DFT results

calcium tantalum oxide (Ca2TaO3) (Immm), at 12 GPa; DFT-PBEsol; volume: 11.3 Å³/atom
Pt3TiTeSe7 (P3m1), at 1 GPa; r²SCAN+rVV10; volume: 21.7 Å³/atom
IrRhCoCu (P3m1); SevenNet-l3i5 (machine-learned potential); volume: 13.1 Å³/atom
intermetallic CrNi2Al3 (P4/mmm), (001) plane strained biaxially by -1%; MACE-MPA-0 (machine-learned potential) (remark: not the ground state); volume: 12.6 Å³/atom
sodium lithium copper germanide (Na2LiCu3Ge6) (R32); PET-OMat-S (machine-learned potential); volume: 21.7 Å³/atom
intermetallic MnZn2 (P4/mmm); DFT-r2SCAN (remark: not the ground state; doubtful); volume: 17.4 Å³/atom
cesium tin tribromide (P4/mbm), (001) plane strained biaxially by +1.5%; DFT-HSE06; volume: 40.7 Å³/atom
intermetallic NpSn3 (P4/mmm), (100) plane strained biaxially by +0.5%; MACE-MPA-0 (machine-learned potential); volume: 25.8 Å³/atom; vs measured: unstrained NpSn3 (Pm-3m): volume = 24.77 Å³/atom (diffraction)
PbGe4SiN8 (I-4); DFT-r2SCAN; volume: 11.9 Å³/atom
zirconium nitride (Zr3N2) (R-3c); MACE-MPA-0 (machine-learned potential); volume: 14.6 Å³/atom
CdO (R3m); DFT (LDA); volume: 15.7 Å³/atom; vs measured: CdO (Fm-3m): volume = 12.94 Å³/atom (diffraction)
gallium orthoarsenate (P2_1/c); DFT-PBEsol; volume: 9.6 Å³/atom; vs measured: GaAsO4 (P3121): volume = 13.61 Å³/atom (173 K, diffraction)